{"formula": "Rh2WSn", "sg": "Pmmn, #59", "xc": "DFT-r2SCAN", "net magnetization [μB per atom]": 0.0}
{"formula": "D019 Fe3Ge", "sg": "P6_3/mmc, #194", "expt.": "saturation moment per atom 1.637 μB (hexagonal DO19, 5 K, VSM magnetometry)", "xc": "DFT-r2SCAN", "net magnetization [μB per atom]": 1.9}
{"formula": "La2Be2GeSi", "sg": "Imm2, #44", "xc": "DFT-r2SCAN", "remark": "the magnetic order is undecided", "net magnetization [μB per atom]": 0.2}
{"formula": "RhVOF4", "sg": "P-1, #2", "xc": "r2SCAN+U", "net magnetization [μB per atom]": 0.0}
{"formula": "KMn4GaSe2", "sg": "P4/mmm", "xc": "DFT-r2SCAN", "net magnetization [μB per atom]": 0.0}
{"formula": "MgSn3Te4", "sg": "Pm-3m", "xc": "r2SCAN+rVV10", "net magnetization [μB per atom]": 0.0}
{"formula": "LiCuBe4", "sg": "F-43m", "xc": "DFT-r2SCAN", "net magnetization [μB per atom]": 0.0}
{"formula": "YScO3", "sg": "P63/mmc", "xc": "DFT-r2SCAN", "net magnetization [μB per atom]": 0.0}
{"formula": "ScMg2Si2", "sg": "Pmc2_1, #26", "xc": "DFT-r2SCAN", "net magnetization [μB per atom]": 0.0}
{"formula": "CrGe3", "sg": "Cmmm", "xc": "DFT-r2SCAN", "net magnetization [μB per atom]": 0.0}
{"formula": "Rh2ZrS5", "sg": "Cmcm, #63", "xc": "r2SCAN+rVV10", "net magnetization [μB per atom]": 0.0}
{"formula": "CrTeI", "sg": "P3m1, #156", "xc": "r2SCAN+rVV10", "remark": "the magnetic order is undecided", "net magnetization [μB per atom]": 1.0}
{"formula": "wurtz-stannite Ag2CdGeS4", "xc": "DFT-r2SCAN", "net magnetization [μB per atom]": 0.0}
{"formula": "Ni2ScRuO6", "sg": "R3, #146", "xc": "r2SCAN+U", "net magnetization [μB per atom]": 0.1}
{"formula": "CoNiAl3", "sg": "P3m1, #156", "xc": "DFT-r2SCAN", "net magnetization [μB per atom]": 0.0}
{"formula": "BeSO4", "sg": "I-4, #82", "xc": "DFT-r2SCAN", "net magnetization [μB per atom]": 0.0}
{"formula": "Ba2CoFe2O7", "sg": "P-421m", "xc": "r2SCAN+U", "net magnetization [μB per atom]": 0.4}
{"formula": "TiMn2Rh", "sg": "F-43m, #216", "xc": "DFT-r2SCAN", "net magnetization [μB per atom]": 0.3}
{"formula": "MgCdZnO3", "sg": "Cmc2_1, #36", "xc": "DFT-r2SCAN", "net magnetization [μB per atom]": 0.0}
{"formula": "Ga2GeO5", "sg": "Cmcm, #63", "xc": "DFT-r2SCAN", "net magnetization [μB per atom]": 0.0}
{"formula": "Ga4Al2Te3S3", "sg": "Cm, #8", "xc": "r2SCAN+rVV10", "net magnetization [μB per atom]": 0.0}
{"formula": "GdAlO2", "sg": "P4/mmm, #123", "xc": "DFT-r2SCAN", "net magnetization [μB per atom]": 0.0}
{"formula": "CuRuO3", "sg": "R3c", "xc": "DFT-r2SCAN", "net magnetization [μB per atom]": 0.6}
{"formula": "SmSF", "sg": "Cmme, #67", "xc": "r2SCAN+rVV10", "remark": "4f moments left out", "net magnetization [μB per atom]": 0.0}
{"formula": "Cu2SiO3", "sg": "Cmcm, #63", "xc": "DFT-r2SCAN", "net magnetization [μB per atom]": 0.0}
{"formula": "Nb6MnPd", "sg": "Pm-3, #200", "xc": "DFT-r2SCAN", "net magnetization [μB per atom]": 0.0}
{"formula": "Ag3NiNbO5", "sg": "C2/m, #12", "xc": "r2SCAN+U", "remark": "the magnetic order is undecided", "net magnetization [μB per atom]": 0.0}
{"formula": "TlAgHg2Si2O2F12", "sg": "P1", "xc": "HSEsol", "net magnetization [μB per atom]": 0.0}
{"formula": "Fe2Ru3Ga", "sg": "P4/mmm, #123", "xc": "DFT-r2SCAN", "net magnetization [μB per atom]": 0.0}
{"formula": "ScWP2", "sg": "P6_3/mmc, #194", "xc": "r2SCAN+rVV10", "net magnetization [μB per atom]": 0.0}
{"formula": "Hf2Ga2N", "sg": "Pmmn, #59", "xc": "DFT-r2SCAN", "net magnetization [μB per atom]": 0.0}
{"formula": "BiSnCl5", "sg": "Pca2_1, #29", "xc": "r2SCAN+rVV10", "net magnetization [μB per atom]": 0.0}